Mg₂PH (space group P6̄m2, No. 187), under 6 GPa / DFT-r2SCAN / calculated direct band gap 3.505 eV
disodium oxide (space group Fm3̄m, No. 225), under uniaxial strain of +2.4% in the [111] direction, other dimensions fixed / GW (G₀W₀@PBE) / calculated direct band gap 3.325 eV
AlGa₃P₄ (space group Cm, No. 8) / HSE06@PBE / calculated direct band gap 2.313 eV
LuAP (space group R3c, No. 161) / HSE06@PBE / calculated direct band gap 7.059 eV
AuAlTeSe (space group Pmm2, No. 25), under 2 GPa / PBE0 / calculated direct band gap 0.297 eV
In₂GaAlO₆ (space group Cm, No. 8), [100], [010] shear strain component = +6.75% / optB88-vdW / calculated direct band gap 1.163 eV
TiSiC₂ (space group R3m, No. 160), uniaxial strain ε = -2% along [0001] / DFT-PBE / calculated direct band gap 1.438 eV
C (space group Fd-3m), -1% uniaxial strain along [001] / GW (G₀W₀@PBEsol) / calculated direct band gap 7.126 eV [observed: unstrained C (diamond, Fd-3m): smallest direct gap 7.5 eV (approximate)]
gallium(III) nitride, +2.4% isotropic strain within the (112̄0) plane / PBE0@PBE / calculated direct band gap 3.376 eV [observed: unstrained GaN (P63mc): band gap 3.4 eV (bulk)]
GeBi2S2Te2, sheet / GLLB-SC / calculated direct band gap 0.772 eV
GaAlB₂N₄ (space group Cm, No. 8) / GW (G₀W₀@PBEsol) / calculated direct band gap 5.479 eV
MgZn₂O₃ (space group Cm, No. 8), uniaxial strain ε = -2% along [010] / HSE06@PBE / calculated direct band gap 3.114 eV [observed: MgZn2O3 (alloy, P63mc): band gap 3.99 eV (film, optical transmission)]
K₃Cd₂Cl₇ (space group I4/mmm, No. 139) / DFT-HSE06 / calculated direct band gap 4.257 eV
KLiHI (space group P4mm, No. 99), +3% isotropic strain within the (100) plane / GW (G₀W₀@PBE) / calculated direct band gap 5.593 eV
rock-salt rubidium chloride (space group Fm3̄m, No. 225) / GW (G₀W₀@LDA) / calculated direct band gap 7.711 eV [observed: band gap 8.5 eV (NaCl structure)]
Mg₂STe (space group P4̄m2, No. 115) / HSE06@PBE / calculated direct band gap 2.503 eV
Mg₂GaAl₃O₈ (space group C2/m, No. 12), under biaxial strain of -2.4% in the (100) plane, other dimensions fixed / DFT (LDA) / calculated direct band gap 4.035 eV
ScSi2TaO8 (space group I-4m2), +0.75% biaxial strain in the (110) plane / r2SCANh / calculated direct band gap 5.318 eV
ScAlN₂ (space group P3m1, No. 156) / GW (G₀W₀@LDA) / calculated direct band gap 4.471 eV
alpha-MgCl2 (space group R-3m), +2.4% biaxial strain in the (0001) plane / r2SCAN+D4 / calculated direct band gap 6.110 eV [observed: unstrained MgCl2 (R-3m): band gap 9.2 eV]
WMo₃Te₈ (space group Pmm2, No. 25), under biaxial strain of +1.6% in the (010) plane, other dimensions fixed / GW (G₀W₀@PBE) / calculated direct band gap 1.131 eV
hafnium titanate (space group P2₁2₁2, No. 18), [100], [010] shear strain component = +1.5% / DFT-HSE06 / calculated direct band gap 4.297 eV
1T-tin(IV) selenide / GW (G₀W₀@PBE) / calculated direct band gap 1.337 eV [observed: smallest direct gap 1.62 eV (optical measurement)]
8H-silicon carbide, +2% isotropic strain within the (0001) plane / HSE06@PBE / calculated direct band gap 3.883 eV [observed: unstrained SiC (3C, F-43m): smallest direct gap 6.0 eV (298 K)]